Simulation summary

| formula | space group | case | lab value | theory | remark | result |
|---|---|---|---|---|---|---|
| tetragonal Y₆Pd₂LiZn₃ intermetallic | I4mm | - | - | GAM | - | formation energy per atom -0.34 eV atom⁻¹ |
| Ge5C | P3m1 | - | - | DFT-LDA | - | atomic volume 18.3 Å3/atom |
| tetragonal BaSr₂CaZn intermetallic | P4/mmm | - | - | r2SCAN meta-GGA | - | ρ_ab (phonon-limited, 300 K) 86.67 μΩ cm; phonon-limited resistivity along the c axis at 300 K 77.81 μΩ cm; electron-phonon coupling strength λ 0.407; conduction-electron mean free path at 300 K 3.660 nm |
| trigonal magnesium cadmium mercury telluride Mg₂Cd₃HgTe₆ | P3m1 | - | - | r2SCAN meta-GGA | - | m_h* (harmonic average over directions) 0.228 m_0 |
| Be2CuGaTe4 | I-42m | - | - | DFT-LDA | - | atomic volume 23.6 Å3/atom |
| CdHg3S2Te2 | Amm2 | - | - | PET-OMAD-S (machine-learned potential) | - | lowest optical phonon frequency at Γ (imaginary shown as negative) 14.16 cm-1 |
| cubic lead mercury telluride PbHg₃Te₄ | P4̄3m | - | - | HSE06 hybrid DFT | - | calculated minimum vertical band gap 1.139 eV; m_h* (harmonic average over directions) 0.905 m_0 |
| trigonal SnGeSi | P3̄m1 | - | - | DFT-LDA | - | formation energy per atom 0.09 eV atom⁻¹ |
| orthorhombic platinum nickel boride PtNiB₂ | Pmn2₁ | - | - | PBEsol+DMFT | - | max. long-lived d moment (PM state) 0.048 Bohr magnetons; highest instantaneous on-site magnetic moment of the d electrons 1.043 Bohr magnetons; effective mass enhancement 1.100 |
| monoclinic ordered Na₃InAs₁.₅P₀.₅ | Cm | - | - | GGA-PBEsol | - | atomic volume 25.3 Å3/atom |
| tetragonal lithium copper scandium sulfide LiCuSc₂S₄ | I4̄2m | - | - | DFT-LDA | - | static dielectric constant κ 9.5 |
| monoclinic strontium zirconium lead oxide Sr₂ZrPbO₆ | P2₁/c | - | - | r2SCAN meta-GGA | - | maximum phonon frequency at Γ (simulation cell) 712.5 cm-1; excess enthalpy over a mechanical mixture of Pnma SrZrO₃ and Pnma SrPbO₃ 0.304 meV/atom |
| Rb4Li2BiSb | Amm2 | -3% uniaxial strain along [001] | - | evGW0@PBEsol | - | calculated minimum vertical band gap 1.387 eV |
| zincblende HgTe | - | under biaxial strain of -1.5% in the (001) plane | HgTe (zinc blende, F-43m): highest zone-centre phonon 116 cm⁻¹ (film, 1.5 K, resonant Raman scattering) | Stillinger-Weber (force field) | without LO-TO splitting | highest-frequency Γ mode without LO–TO splitting 173 cm-1 |
| Rb2LiAlF6 | Fm-3m | - | - | r2SCAN meta-GGA | - | static dielectric constant κ 9.9 |
| tetragonal ZrTiPt intermetallic | I4mm | - | - | r2SCAN meta-GGA | - | formation energy per atom -0.75 eV atom⁻¹ |
| Gd3Pd5RhIn3 | Imm2 | - | - | GGA-PBEsol | - | mean bond length at the Rh site for 8-fold coordination 2.889 Å |
| orthorhombic V₂CrCo₆Al₃ intermetallic | Immm | - | - | r2SCAN meta-GGA | - | magnetization M 0.58 Bohr magnetons per atom |
| Mn2N | Pnnm | - | - | GGA-PBEsol | - | bulk modulus B 237 GPa |
| tetragonal HfPS | P4/nmm | - | - | GGA-PBEsol | - | atomic volume 16.1 Å3/atom |
| tetragonal strontium copper oxide SrCu₂O₂ | I4₁/amd | uniaxial [001] strain of -2% | - | r2SCAN meta-GGA | without LO-TO splitting | highest-frequency Γ mode without LO–TO splitting 625 cm-1 |
| trigonal ordered TiMoS₂.₅Se₁.₅ | P3m1 | sheared by +2.25% between the [112̄0] and [11̄00] axes | - | DFT-LDA | - | calculated band gap E_g 0.00 eV |
| YRh2NiB | P4/mmm | +1% uniaxial strain along [100] | - | PET-MAD-S 1.6 (machine-learned potential) | - | lowest optical phonon frequency at Γ (imaginary shown as negative) 67.18 cm-1 |
| orthorhombic ordered Ge₀.₂₅Sn₀.₇₅O₂ | Pmmm | - | - | r2SCAN meta-GGA | - | lowest optical phonon frequency at Γ (imaginary shown as negative) 89.93 cm-1; average lattice thermal conductivity at 300 K 20.78 W/mK; mean κ_lat of the monoisotopic crystal at T = 300 K 21.45 W/mK |
| tetragonal Ta₃WMo₂ intermetallic | P4/mmm | - | - | GGA-PBEsol | - | formation energy per atom -0.16 eV atom⁻¹ |
| tetragonal CsSr₂SbO | P4/mmm | - | - | vdW-DF-C09 | - | atomic volume 29.1 Å3/atom |
| monoclinic NaAuBaTeSe | P2 | - | - | r2SCAN meta-GGA | - | atomic volume 33.0 Å3/atom |
| tetragonal ordered Al₂Sn₀.₅Si₀.₅S | I4̄ | - | - | PET-OMat-S (machine-learned potential) | - | C44 37.19 GPa; Poisson's ratio (Hill) 0.274; aggregate compressional wave velocity V_P 5.834 km s⁻¹; S-wave velocity of the polycrystalline material 3.256 km s⁻¹; θ_D from the mean sound velocity 376.0 K |
| monoclinic ordered Cd₀.₂₅Hg₀.₂₅Zn₀.₅Te | Cm | - | - | TASK | - | average electron effective mass 0.11 m_0 |
| ScIn2N3 | P-3m1 | - | - | PET-OMat-S+D3(BJ) (machine-learned potential) | - | atomic volume 12.2 Å3/atom |
| tetragonal MgGa₃ intermetallic | P4/mmm | - | - | AM05 | - | electronic density of states near the Fermi level (within about 0.2 eV) 0.350 states/eV per atom; average v_F 12.72 10⁵ m/s |
| rocksalt ZnO | Fm3̄m | uniaxial [001] strain of +1.5% | - | r2SCAN meta-GGA | - | elastic strain energy 0.898 meV/atom; applied uniaxial stress (σ > 0 for tension) 1.932 GPa |